GGA-PBE run on CdI2-type FeBr2 (space group P-3m1) finished: maximum local magnetic moment = 3.48 Bohr magnetons, net magnetization = 0.00 T, absolute DOS spin polarization at EF = 0.0 %, energy change from FM to the most stable non-FM ordering = -1 meV per magnetic atom; vs measured: ordered moment = 4.4 μB (hexagonal, for Fe, neutron diffraction), saturation moment per atom = 1.416 μB (in a saturating field, 4.2 K, magnetization above the metamagnetic transition at 3.15 T)
a learned potential, which relaxed it where DFT didn't run on PtInBi (space group No. 216) finished: V (MLIP-relaxed) = 23.40 Å³ per atom, ΔEf (MLIP-only relaxation) = -0.273 eV atom⁻¹, ΔE_hull from MLFF-only structural relaxation = 96 meV/atom
PBEsol, Reuss's bound at 300 K run on V2GaC (space group P63/mmc) finished: Reuss-averaged bulk modulus at 300 K (PBEsol) = 184 GPa
HSE run on LuHfNbO6 (space group No. 9) finished: formation energy from the elements = -3.34 eV atom⁻¹
r²SCAN run on ZnFe3O6 (space group No. 146) finished: theoretical density = 5.54 g/cm3, signed distance to the hull of all other phases (positive above) = 31 meV/atom, E_coh = 4.82 eV atom⁻¹
r²SCAN run on MgFe2Ge2 (space group I4/mmm) finished: theoretical density = 6.05 g/cm3, E_coh = 3.76 eV atom⁻¹, Fermi-level density of states = 0.416 per eV per atom
GGA-PBE run on Sc3Co5Sb3 (space group Imm2) finished: theoretical density = 7.53 g/cm3, signed distance to the hull of all other phases (positive above) = 37 meV/atom, E_coh = 4.62 eV atom⁻¹, Fermi-level density of states = 0.36 per eV per atom
PBE0 run on RbKMgF4 (space group No. 107) finished: theoretical Eg^dir = 9.44 eV, theoretical density = 3.37 g/cm3, signed distance to the hull of all other phases (positive above) = 4 meV/atom
r2SCAN0 run on alpha-CsCl (space group No. 221) finished: formation energy from the elements = -2.27 eV atom⁻¹; vs measured: formation enthalpy = -443.1 kJ/mol, or -2.296 eV/atom (298.15 K, evaluated thermochemical data)
r²SCAN run on LiHgVO4 (space group No. 1) finished: theoretical density = 5.37 g/cm3, signed distance to the hull of all other phases (positive above) = 15 meV/atom, E_coh = 4.50 eV atom⁻¹
r²SCAN run on LiBa2CuN2 (space group P42/mnm) finished: cell volume per atom = 20.0 Å³ per atom
r²SCAN run on Lu3Co11B4 (space group No. 191) (remark: the magnetic order is undecided) finished: maximum local magnetic moment = 1.95 Bohr magnetons, net magnetization = 0.60 T, absolute DOS spin polarization at EF = 55 %, energy change from FM to the most stable non-FM ordering = 2 meV per magnetic atom